MgBr$_{2}$O$_{4}$ in P2$_{1}$/c; DFT-HSE06; calculated direct gap E$_{g}$^dir: 3.49 eV
LiHgBS$_{3}$ in Cc; DFT-HSE06; calculated direct gap E$_{g}$^dir: 3.64 eV
AsH3MnO6 in P6_3, no. 173; r2SCAN+rVV10; calculated direct gap E$_{g}$^dir: 2.55 eV
SrBeF$_{4}$ in P2$_{1}$/c; DFT-r2SCAN; calculated direct gap E$_{g}$^dir: 8.65 eV
NaGeP in P63mc; DFT-r2SCAN; calculated direct gap E$_{g}$^dir: 1.68 eV
irarsite (IrAsS) in P2$_{1}$3; DFT-HSE06; calculated direct gap E$_{g}$^dir: 2.89 eV
K$_{2}$Na$_{3}$NpO$_{6}$ in C2/m; DFT-r2SCAN; calculated direct gap E$_{g}$^dir: 1.48 eV
KMgSb in P4/nmm; DFT-HSE06; calculated direct gap E$_{g}$^dir: 1.87 eV; density: 3.20 g/cc; energy relative to the most stable decomposition products: -119 meV per atom
Ba2InSbO6 in Fm-3m; DFT-HSE06; calculated direct gap E$_{g}$^dir: 2.71 eV; density: 7.12 g/cc; energy relative to the most stable decomposition products: -56 meV per atom; vs experimental value: Ba2InSbO6 (tetragonal): density = 7.33 g/cm³
RbB$_{2}$F$_{7}$ in Cm; DFT-HSE06; calculated direct gap E$_{g}$^dir: 10.35 eV
Rb$_{2}$Hg$_{3}$S$_{4}$ in Ibam; DFT-HSE06; calculated direct gap E$_{g}$^dir: 2.78 eV
Cs2HgI2F2 in I4/mmm; r2SCAN+rVV10; calculated direct gap E$_{g}$^dir: 2.55 eV
PbCdP$_{2}$Se$_{6}$ in P2$_{1}$; r2SCANh; calculated direct gap E$_{g}$^dir: 2.43 eV; density: 5.31 g/cc
BaMgTe$_{2}$ in Pmc2$_{1}$; DFT-HSE06; calculated direct gap E$_{g}$^dir: 2.21 eV
Sr$_{2}$SnSe$_{3}$ in Imm2; DFT-HSE06; calculated direct gap E$_{g}$^dir: 1.07 eV; bandgap calculated with spin–orbit coupling (SOC): 1.03 eV
Zn$_{3}$TeO$_{6}$ in R3; DFT-HSE06; calculated direct gap E$_{g}$^dir: 3.29 eV
BaSrH$_{2}$I$_{2}$ in P4mm; DFT-r2SCAN; calculated direct gap E$_{g}$^dir: 3.39 eV
BaCuScTe$_{3}$ in Cmcm; DFT-HSE06; calculated direct gap E$_{g}$^dir: 1.25 eV
YOF in P$\bar{3}$m1; DFT-HSE06; calculated direct gap E$_{g}$^dir: 6.76 eV; vs experimental value: YOF (R-3m): band gap = 7.2 eV (powder)
SbO$_{2}$(OH) in Cc; DFT-HSE06; calculated direct gap E$_{g}$^dir: 3.22 eV
LiReO$_{4}$ in I4$_{1}$/a; DFT-HSE06; calculated direct gap E$_{g}$^dir: 5.19 eV
LiSnN in P6$_{3}$mc; DFT-HSE06; calculated direct gap E$_{g}$^dir: 2.08 eV
BiI$_{3}$ in C2/m; DFT-HSE06; calculated direct gap E$_{g}$^dir: 2.59 eV; vs experimental value: BiI3 (R-3): smallest direct gap = 1.96 eV (single crystal, spectroscopic ellipsometry)
W$_{2}$TcAsSe$_{5}$ in Cm; DFT-HSE06; calculated direct gap E$_{g}$^dir: 1.65 eV